Computed values

compound, space group, theory, volume [Å³/atom], observed
BaZnOS, P3m1, r2SCAN, 21.4, "BaZnOS (Cmcm): volume 19.47 Å³/atom (240 K, diffraction)"
Co₃Ru₃MoTa, "P4mm, #99", SevenNet-0 (machine-learned potential), 13.3, -